Simulation summary

crystal  symmetry  case  functional  remark  result  experimental value
KTl2InF4 (potassium thallium indium fluoride)  Pm, No. 6  -  DFT (r2SCAN)  doubtful: the cell and its end members may not have kept one structure  energy of mixing from KTl3F4 and KIn3F4 in the Pm structure -8.570 meV/atom  -
ZrHfN2  Pmma  -  WC  doubtful: it includes the strain energy of another functional's geometry  formation energy -1.9 eV/atom  -
Co3Pt6CuNi2 intermetallic  C2/m, No. 12  -  DFT (PBEsol)  -  bulk modulus 249 GPa  -
V2PtC (vanadium platinum carbide)  R3m, No. 160  -  DFT (r2SCAN)  -  density 10.96 g/cm³; mean distance to the nearest neighbour 2.174 Å; lattice constant a 2.875 Å; lattice constant c 19.62 Å; mean distance from the Pt site to its 12 nearest neighbours 2.798 Å  -
Au2Al  Fm-3m  -  optB88-vdW  -  volume 19 Å³/atom  -
Li2TlAsI6  R-3, No. 148  -  optB88-vdW  without LO-TO splitting  highest zone-center phonon frequency 243 cm-1  -
rutile (titanium(IV) oxide)  -  -  rigid-ion Morse (force field)  -  highest zone-centre vibration of the computed cell 882.5 cm⁻¹  -
NaFe2IO6  R3, No. 146  -  HISS  without LO-TO splitting  highest zone-center phonon frequency 763 cm-1  -
CuIn3Sb2Te2  P-4m2, No. 115  uniaxial strain ε = -2% along [100]  DFT (r2SCAN)  without LO-TO splitting  highest zone-center phonon frequency 187 cm-1  -
mercury(II) telluride  F-43m, No. 216  uniaxial strain ε = +2% along [111]  r2SCAN+rVV10  -  volume 35 Å³/atom  unstrained HgTe (F-43m): volume 33.70 Å³/atom (diffraction)
Cu6SnWSe4S4  Imm2, No. 44  +0.8% (010) biaxial strain  DFT (PBEsol)  without LO-TO splitting  highest zone-center phonon frequency 424 cm-1  -
Ag2Cu intermetallic  P4/mmm, No. 123  -  r2SCAN-L  doubtful: it includes the strain energy of another functional's geometry  formation energy 0.1 eV/atom  -
Ba4Te3O  Pm-3m, No. 221  -  DFT (PBEsol)  -  bulk modulus 35 GPa  -
CaRuSi2  P4/mmm  -  DFT (r2SCAN)  -  formation energy -0.4 eV/atom  -
AgBF4  Cmcm  -  r2SCAN-L  doubtful: it includes the strain energy of another functional's geometry  formation energy -2.3 eV/atom  -
GaAl2P3 (gallium aluminum phosphide)  Imm2, No. 44  pressure: 2 GPa  DFT (r2SCAN)  -  longest distance from P to its first shell of neighbours 2.351 Å; change in volume -2.099 %  -